Calculated properties

compound  space group  system  theory  remark  result  measured
ordered PtGe0.5Si0.5  #26  -0.75% strain applied along the [010] axis  LAK  -  density of electronic states g(E) within roughly 0.4 eV on either side of the Fermi level 0.221 states/eV per atom  -
CdHfO3  #161  -  DFT-r2SCAN  -  bulk modulus 187 GPa  -
CoAgCu3  #44  -  DFT-PBE  -  E_f 0.21 eV/atom  -
tetragonal HfO2  -  -2% biaxial strain parallel to (001)  HSE06@PBE  -  calculated minimum direct energy gap 6.565 eV  unstrained HfO2 (monoclinic, P21/c): smallest direct gap = 5.61 eV (powder, 300 K, diffuse reflectance)
ordered Ga0.5Al0.5N  #123  -  DFT-PBE  -  atomic volume 9.1 Å³ per atom  -
cubic WO3  -  -  DFT-PBEsol  -  calculated electronic band gap 0.60 eV  WO3 (P21/c): band gap = 2.62 eV
TiO2  P3221  +0.8% biaxial strain in the (0001) plane  Buckingham (force field)  -  atomic volume 21.5 Å³ per atom  unstrained TiO2 (P42/mnm): volume = 10.39 Å³/atom (300 K, diffraction)
Al3PAs2  I-4m2  -2.25% uniaxial strain along [100], other dimensions held  DFT-PBE  -  lowest zone-center optical phonon frequency (negative if imaginary) 89.41 cm⁻¹; one-third of the trace of the high-frequency dielectric tensor 8.913; direction-averaged n(0) 2.986  -
ordered NbAs0.25P0.75  #5  +0.8% biaxial strain parallel to (001)  DFT-PBEsol  -  density of electronic states g(E) within roughly 0.2 eV on either side of the Fermi level 0.124 states/eV per atom; E(ε) − E(0) 2.593 meV atom⁻¹; mean in-plane stress (negative in compression) 3.462 GPa  -
W3Mo5N8  P-3m1  -  DFT-PBE  -  density of electronic states g(E) within roughly 0.4 eV on either side of the Fermi level 0.388 states/eV per atom  -
Nb3MoSe8  Pmm2  +3% biaxial strain in the (010) plane  DFT (LDA)  doubtful: the k-mesh, or the interpolation on it, may be too coarse  density of electronic states g(E) within roughly 0.4 eV on either side of the Fermi level 0.629 states/eV per atom  -
GaTe  -  free-standing 2D crystal, same cell size and shape as GaSe  PBE0@PBE  -  electron affinity (EA) 2.97 eV  -
EuTe  #225  -  SCAN  -  average band velocity magnitude at EF 1.752 10⁵ m/s; largest atomic spin magnetic moment 6.643 μB  ordered moment = 6.94 μB (NaCl type, for Eu, extrapolated to 0 K)
MnCoSn2O6  #146  -3.6% biaxial strain parallel to (0001)  DFT-PBEsol  -  total magnetic moment per atom 0.19 Bohr magnetons per atom  -
Ga4Al3As7  #8  +1.2% biaxial strain parallel to (100)  PBE+D3  -  calculated electronic band gap 1.12 eV  -
Li3V6O13  #12  -  PBE+U  -  total magnetic moment per atom 0.32 Bohr magnetons per atom  -
Li2MoFe3O8  #36  -  PBE+U  -  a 5.974 Å; unit cell dimension b 10.35 Å; length of lattice vector c 9.696 Å  -
Cd3SnTe4  P4/mmm  -  DFT-r2SCAN  -  crystallographic density Dx 6.893 g cm⁻³; average nearest-neighbor distance 3.031 Å; a 4.362 Å; length of lattice vector c 12.23 Å; average Cd-site bond length (6 nearest neighbors) 3.071 Å  -
SrAl2ZrO6  #155  -  SevenNet-0 (machine-learned potential)  -  lowest zone-center optical phonon frequency (negative if imaginary) -220.9 cm⁻¹  -
Hf2TiGeO8  P2  -0.75% uniaxial strain along [001]  DFT-r2SCAN  -  calculated electronic band gap 3.49 eV  -
InGaSSe  -  free-standing 2D crystal  PBE+D3(BJ)  -  E_vac − E_VBM 5.78 eV  -
fluorite CdF2  Fm-3m  -1.5% uniaxial strain along [110]  DFT-PBEsol  -  electron effective mass 0.37 m0  unstrained CdF2 (Fm-3m): electron mass = 0.4 m_e
La3Sn  #221  -  DFT-PBEsol  -  atomic volume 30.2 Å³ per atom  volume = 33.65 Å³/atom (diffraction)
BaAl2SnO6  #155  -  DFT-PBE  -  E_f -2.30 eV/atom  -